Calculated properties

trigonal Ca3Ga3O14Si2Ta (No. 150); r2SCAN+rVV10; bulk modulus: 117 GPa
trigonal Br2Ti (No. 164); HSE06+D3 (remark: in its own antiferromagnetic order); magnetic moment per atom: 0.0 Bohr magnetons per atom
rhombohedral AgAsSe2 (No. 166); r2SCAN; c: 19.602 angstrom [measured: a = 3.915, c = 20.376 Å (diffraction)]
trigonal F6Rb2Zr (No. 164); r2SCAN0 (remark: without LO-TO splitting); highest optical phonon frequency at Γ: 594 cm^-1
olivine-type LiNiO4P; PBE+D3 (remark: D3 may have made this false; in its own antiferromagnetic order); magnetic moment per atom: 0.0 Bohr magnetons per atom
CsCl-type CsI (No. 221); PBEsol; optical permittivity ε_opt: 3.50 [measured: electronic permittivity = 3.07]
Ba2HgS5 (Pnma); SCAN; lattice constant a: 12.181 angstrom; lattice constant b: 8.709 angstrom; c: 8.431 angstrom [measured: a = 12.19, b = 8.677, c = 8.371 Å (293 K, diffraction, on the paper's own axes)]
chalcopyrite As2SiZn, on the r2SCAN structure; r2SCAN with independent particles and HSE06's gap, where absorption reaches 1 per μm; calculated optical band gap: 2.16 eV [measured: band gap = 1.74 eV]
L12 Rh3Ti; HSE06+D3; θ_Debye: 553 K [measured: Debye temperature = 526 K (calorimetric)]
monoclinic CrGe2LiO6 (No. 14); r2SCAN+D4; Cr spin magnetic moment m_s: 2.36 Bohr magnetons [measured: ordered moment = 2.33 μB (monoclinic pyroxene, low-temperature, powder, for Cr, neutron diffraction)]
orthorhombic F3Y (No. 62); B3LYP; ΔE_f: -4.5 eV/atom [measured: formation enthalpy = -1718.4 kJ/mol (298 K)]
hexagonal Laves phase Fe2Ta; revPBE; magnetic moment per atom: 0.3 Bohr magnetons per atom
cubic B6Si; optB88-vdW; ΔE_f: 0.4 eV/atom [measured: B6Si (phase not stated): formation enthalpy = -117 kJ/mol]
cotunnite-type BaH2; RPBE; lattice constant a: 6.960 angstrom; lattice constant b: 4.217 angstrom; c: 7.955 angstrom [measured: a = 6.792, b = 4.168, c = 7.858 Å (diffraction, on the paper's own axes)]
Cu12Sb4S13 (I-43m); r2SCAN+D4; ΔE_f: -0.3 eV/atom [measured: formation enthalpy = -929.8 kJ/mol, or -0.3323 eV/atom (powder, 298 K, EMF with a Cu+ solid electrolyte)]
dreyerite (BiO4V); HSE06; calculated electronic band gap: 3.9 eV